Be4TeS3 [#6] by HSE06+D3 -> mean nearest-neighbour (NN) distance of tellurium for a coordination number of 4 2.416 Å, mean nearest-neighbour (NN) distance of sulfur for a coordination number of 4 2.121 Å
TiW3C4 [#187] by WC -> magnetic moment per atom 0.06 μ_B/atom
LiO [#12] by HISS -> computed minimum direct band gap 6.678 eV; vs experimental value: LiO (P63/mmc): optical gap = 3.0 eV (powder, 295 K, UV/Vis diffuse reflectance)
W2VS4 [#12] by HSE06 -> D(E) averaged from about 0.4 eV below to about 0.4 eV above E_F 0.169 states/eV per atom, spin polarization near the Fermi level -2.79 %, highest spin magnetic moment among all atomic sites 2.511 μ_B
Al4CuTi5 [#123] by HSE06 -> D(E) averaged from about 0.2 eV below to about 0.2 eV above E_F 0.558 states/eV per atom
HfGeO4 [I-4m2], on the lattice of HfSnO4 by r²SCAN -> computed minimum direct band gap 2.848 eV
TiMo5AlAg [Pmm2] by HSE06 -> computed VBM–CBM gap 0.00 eV
Sr6S5 [#12] by HSE06 -> computed minimum direct band gap 0.801 eV
CaRaBaSeO6 [#216] by PBEsol+D3(BJ) (remark: without LO-TO splitting) -> top zone-centre optical mode 706 cm-1
Mo2W3Ta2 [#166] by BEEF-vdW -> formation energy -0.12 eV atom⁻¹
CuNi2Y3 [#123] by HSE06 -> D(E) averaged from about 0.2 eV below to about 0.2 eV above E_F 0.500 states/eV per atom
Ga2CuLaIn [#119] by AM05 -> computed VBM–CBM gap 0.00 eV